Computed values

Q: What does r²SCAN give for ordered Mg0.5Zn0.5O in P4/nmm, tetragonal (2:2 superlattice)?
A: The atomic volume is 9.5 Å^3/atom.

Task: estimate the RPA@r2SCAN result for AuRhO2 in R-3m.
Answer: enthalpy of formation -0.60 eV/atom

Q: What does r²SCAN give for Sr4Pt2AuZn intermetallic in P-6m2, hexagonal?
A: The enthalpy of formation is -0.65 eV/atom.

Task: estimate the SevenNet-0 (machine-learned potential) result for Zr2GaC (zirconium gallium carbide) in R3m, rhombohedral.
Answer: bulk elastic modulus 117 GPa

Task: estimate the r2SCAN+D3(BJ) result for a 2D sheet of BSe (2L, θ = 180°, Se-over-hollow registry).
Answer: ionization potential (IP) 5.53 eV

Q: What does PET-OMat-S (machine-learned potential) give for Ni2MnFe intermetallic in Pmmm, orthorhombic (3:3 superlattice) (remark: doubtful: it relaxed to a cell whose proportions differ from the given one's by over 8%)?
A: The atomic volume is 11.7 Å^3/atom.

Q: What does r²SCAN give for Al2NbVO8 (aluminum niobium vanadium oxide) in Pmma, orthorhombic (2:2 superlattice)?
A: The atomic volume is 11.6 Å^3/atom.

Q: What does HSE give for Ca2Eu2As2O in Cmm2 (2 + 2 superlattice)?
A: The atomic volume is 24.7 Å^3/atom.

Q: What does WC give for Ta2NbW3 intermetallic in R-3m, rhombohedral?
A: The calculated electronic band gap is 0.00 eV.

Task: estimate the PET-OMat-S (machine-learned potential) result for MoPdCoNiGe2 in P4mm, tetragonal (1:1 superlattice).
Answer: atomic volume 13.9 Å^3/atom

Task: estimate the r²SCAN result for Nb6InSn intermetallic in Pm-3, cubic (1:1 superlattice).
Answer: atomic volume 18.6 Å^3/atom

Task: estimate the rMS-RPBEl result for CoZnGe (cobalt zinc germanide) in Amm2, orthorhombic.
Answer: electronic DOS in a window of about ±0.4 eV centered on the Fermi energy 0.555 states/eV per atom

Task: estimate the GGA-PBEsol result for FeNiCo6Al4 in Pmmm (1 + 1 superlattice).
Answer: enthalpy of formation -0.38 eV/atom

Task: estimate the PET-OMat-S (machine-learned potential) result for K2Au4AsP in Pc, monoclinic (2:2 superlattice) (remark: doubtful: it relaxed to a cell whose proportions differ from the given one's by over 8%).
Answer: enthalpy of formation -0.38 eV/atom

Q: What does HSE06+D3(BJ) give for ordered Ta0.5Nb0.5S2 in P-6m2, hexagonal (3:3 superlattice)?
A: The enthalpy of formation is -1.28 eV/atom.

Task: estimate the evGW0@PBEsol result for CuBSeS in I212121 (1 + 1 superlattice).
Answer: threshold energy for strong absorption (10 per micrometer) 3.343 eV, spectral reflectance at 589 nm 25.41 %, refractive index n (λ = 589 nm) 3.033, imaginary refractive index (589 nm) 0.000, refractive index n (λ = 193 nm) 2.384 and imaginary refractive index (193 nm) 1.134

Q: What does r²SCAN give for Sn3Pb3SeSTe4 in Pm, monoclinic (1:1 superlattice)?
A: The enthalpy of formation is -0.42 eV/atom.

Q: What does HSE give for MnZnMo2O8 (manganese zinc molybdenum oxide) in P-1, triclinic (2:2 superlattice)?
A: The max. atomic spin moment ms is 4.495 μ_B.

Q: What does PET-OMat-S (machine-learned potential) give for TiFeIrAl intermetallic in F-43m, cubic?
A: The enthalpy of formation is -0.80 eV/atom.

Q: What does r²SCAN give for Gd2Ir3Rh3C2 in R-3m (1 + 1 superlattice) (remark: doubtful: it includes the strain energy of another functional's geometry)?
A: The enthalpy of formation is -0.39 eV/atom.

Q: What does PET-MAD-S 1.6 (machine-learned potential) give for ordered PbSe0.5S0.5 in P4/mmm, tetragonal (1:1 superlattice)?
A: The bulk elastic modulus is 52 GPa.

Q: What does LDA give for NbVFe intermetallic in P4/mmm, tetragonal (1:1 superlattice)?
A: The electronic DOS in a window of about ±0.4 eV centered on the Fermi energy is 1.075 states/eV per atom, the spin polarization near the Fermi level is 17.10 %, the Voigt–Reuss–Hill shear modulus is 54.69 GPa, the VRH Young's modulus is 151.9 GPa, the max. atomic spin moment ms is 0.775 μ_B and the magnetocrystalline anisotropy per atom (positive favours an easy axis over an easy plane) is -0.001 meV atom⁻¹.

Task: estimate the r²SCAN result for LaYZn2As2O2 in P21/m, monoclinic (2:2 superlattice).
Answer: atomic volume 18.2 Å^3/atom

Task: estimate the MACE-MPA-0 (machine-learned potential) result for B1 InAs.
Answer: Voigt–Reuss–Hill shear modulus 26.88 GPa, VRH Young's modulus 70.64 GPa, elastic modulus C11 123.1 GPa, elastic modulus C12 33.35 GPa, elastic modulus C44 18.82 GPa and Hill-averaged Poisson ratio 0.314
Experimentally, InAs (F-43m) has a Young's modulus of 74 GPa and a Poisson's ratio of 0.282 (isotropic average of measured elastic constants). Experimentally, InAs (zincblende, F-43m) has a shear modulus of 31.4 GPa (isotropic polycrystal average).

Task: estimate the r²SCAN result for Rh3Ni intermetallic in Pm-3m, cubic.
Answer: electronic DOS in a window of about ±0.4 eV centered on the Fermi energy 0.995 states/eV per atom, spin polarization near the Fermi level -25.02 % and max. atomic spin moment ms 0.978 μ_B

Task: estimate the GLLB-SC result for SnS2 (tin sulfide) in I-42d, tetragonal.
Answer: calculated electronic band gap 3.58 eV
Measurements on SnS2 (CdI2 type, P-3m1) find a band gap of 2.22 eV (single crystal, 300 K, indirect, allowed transitions, optical absorption).

Task: estimate the WC result for Li2MnCl4 (lithium manganese chloride) in Cmmm, orthorhombic.
Answer: enthalpy of formation -1.51 eV/atom

Task: estimate the r²SCAN result for Ba2Ca2Mg3Cd intermetallic in Fmmm, orthorhombic (1:1 superlattice).
Answer: crystal density 3.175 g/cm³, mean nearest-neighbour distance 3.575 angstrom, lattice parameter a 7.982 angstrom, length of lattice vector b 11.87 angstrom, lattice constant c 11.93 angstrom and average distance d_avg from Ba to the 8 nearest atoms 3.582 angstrom

Task: estimate the WC result for Fe3CoAl2In2 intermetallic in P4mm, tetragonal (2:2 superlattice).
Answer: electronic DOS in a window of about ±0.4 eV centered on the Fermi energy 0.990 states/eV per atom, spin polarization near the Fermi level -50.91 % and max. atomic spin moment ms 2.274 μ_B

Task: estimate the r²SCAN result for MgPb2SnSe2S2 in Cm, monoclinic (1:1 superlattice).
Answer: orientationally averaged effective hole mass (harmonic average) 0.233 m_0

Task: estimate the HSE result for ZrMnCoSn in F-43m (remark: doubtful: the cells may be in different spin or electronic states, so their differences needn't come from the stated change).
Answer: calculated electronic band gap 1.00 eV

Q: What does HSE give for MgSnSbAs in Cc, monoclinic?
A: The average distance d_avg from Sb to the 4 nearest atoms is 2.814 angstrom.